First-principles data

According to r²SCAN, L12 Ni3Cr has a V/N of 11 Å³/atom. At the OFR2 level, BaS3 [Aea2, No. 41] shows a V/N of 27 Å³/atom. Experiment gives BaS3 (P21212) a volume of 24.16 Å³/atom (diffraction). At the mBEEF level, AlCuCa [I4/mmm, No. 139] shows a V/N of 22 Å³/atom. According to BEEF-vdW, hexagonal-diamond Ge [P63/mmc, No. 194] has a V/N of 24 Å³/atom. Experimentally, Ge (Fd-3m) has a volume of 22.64 Å³/atom (298 K, diffraction). According to r²SCAN, ordered In0.25Al0.75Sb [Pmm2, No. 25] has a V/N of 31 Å³/atom. At the PET-OMat-S (machine-learned potential) level, ZrSrO3 [R-3c, No. 167] shows a V/N of 14 Å³/atom. Experimentally, ZrSrO3 (Pnma) has a volume of 13.79 Å³/atom (diffraction). At the HSE06 level, ordered LiMg0.5Zn0.5 [Fm-3m, No. 225] shows a V/N of 17 Å³/atom. According to PBEsol, MoN2 [P63/mmc] (at 5 GPa) has a V/N of 9 Å³/atom. At the WC level, Cu5Sc [P6/mmm, No. 191] shows a V/N of 14 Å³/atom. At the MS-B86bl level, BaCaAu2 [P4/mmm] shows a V/N of 28 Å³/atom. At the HSE06 level, Zn5S4Se [R3m] shows a V/N of 21 Å³/atom. At the SOGGA level, CuWTiHf [Imm2, No. 44] shows a V/N of 16 Å³/atom. According to LDA, Na2TiCl6 [P-3m1] has a V/N of 22 Å³/atom. According to r²SCAN, TaNb2V2 [Cm] has a V/N of 16 Å³/atom. At the PBEsol level, PbSn3S3Se [Pmmm, No. 47] shows a V/N of 25 Å³/atom. At the CHGNet 0.3.0+D3(BJ) (machine-learned potential) level, In6As5N [P31m, No. 157] (-0.5% biaxial strain in the (10-10) plane) shows a V/N of 26 Å³/atom. According to PET-OMAD-S (machine-learned potential), AuBa2Sb [R-3m, No. 166] has a V/N of 34 Å³/atom. At the PET-OMat-S+D3(BJ) (machine-learned potential) level, delafossite CuGaO2 [R-3m] (+0.5% biaxial strain in the (10-10) plane) shows a V/N of 11 Å³/atom. In experiments on unstrained CuGaO2 (R-3m), the volume is 11.32 Å³/atom (diffraction). According to PET-OMAD-S (machine-learned potential), AgAuCa2 [P4/mmm, No. 123] has a V/N of 23 Å³/atom. At the SevenNet-l3i5 (machine-learned potential) level, Al5Ta [Cm, No. 8] shows a V/N of 16 Å³/atom. At the r²SCAN level, In2CuIr [Pmmm, No. 47] shows a V/N of 17 Å³/atom. According to MACE-MPA-0 (machine-learned potential), InSr2NaI2Br4 [P1, No. 1] has a V/N of 41 Å³/atom. At the HSE06 level, PtK2S2 [Immm, No. 71] shows a V/N of 24 Å³/atom. Measurements on it find a volume of 23.82 Å³/atom (diffraction). At the CAM-B3LYP level, Ga4P2AsSb [P3m1] shows a V/N of 23 Å³/atom.